Simulation summary

When S substituting for O (next to 1 Zn) in Sr2ZnO3 in Immm (1 in 15) is calculated with HSE, the calculated maximum gap around the Fermi energy is 2.475 eV and the calculated electronic gap between occupied and empty levels is 2.475 eV.
When a Mo-on-Y substitution in fergusonite yttrium niobate in C2/c, no. 15 (site fraction 1/4) is calculated with GGA-PBEsol, the calculated maximum gap around the Fermi energy is 2.267 eV and the calculated electronic gap between occupied and empty levels is 0.613 eV. Experimentally, undoped YNbO4 (C2/c) has an optical gap of 4.4 eV (luminescence excitation spectrum).
We ran HSE on a neutral Sb vacancy defect (next to 4 In) in Al₃As₃In₂Sb₂ in Imm2, no. 44 (supercell size: 50 atoms) and found that its calculated maximum gap around the Fermi energy is 1.157 eV and its calculated electronic gap between occupied and empty levels is 0.000 eV.
When a Cd-on-Co substitution in ZnCo₂O₄ (zinc cobaltite) in I4₁/amd, no. 141 (site fraction 1/8) is calculated with HSE, the calculated maximum gap around the Fermi energy is 2.170 eV, the calculated electronic gap between occupied and empty levels is 0.269 eV, the net spin magnetic moment per cell is 1 μ_B and the max. atomic spin moment m_s is 0.156 μ_B. Experiment gives ZnCo2O4 (Fd-3m) an optical gap of 2.26 eV (film, optical transmission).
We ran HSE on As₅Ga₃In₄P₂ in R3m, no. 160 and found that its calculated maximum gap around the Fermi energy is 0.498 eV and its calculated electronic gap between occupied and empty levels is 0.498 eV.
We ran revM06 on Al₂CO (aluminum monoxycarbide) in P-4m2, no. 115 and found that its calculated maximum gap around the Fermi energy is 3.610 eV and its calculated electronic gap between occupied and empty levels is 3.610 eV.
When an O-on-F substitution in F₆Fr₂LuRb in Fm-3m, no. 225 (site fraction 1/18) is calculated with HISS, the calculated maximum gap around the Fermi energy is 4.984 eV, the calculated electronic gap between occupied and empty levels is 4.984 eV, the net spin magnetic moment per cell is 1 μ_B and the max. atomic spin moment m_s is 0.885 μ_B.
When MgSSe₅Zn₅ in Pm, no. 6 is calculated with DFT-LDA, the calculated maximum gap around the Fermi energy is 1.230 eV and the calculated electronic gap between occupied and empty levels is 1.230 eV.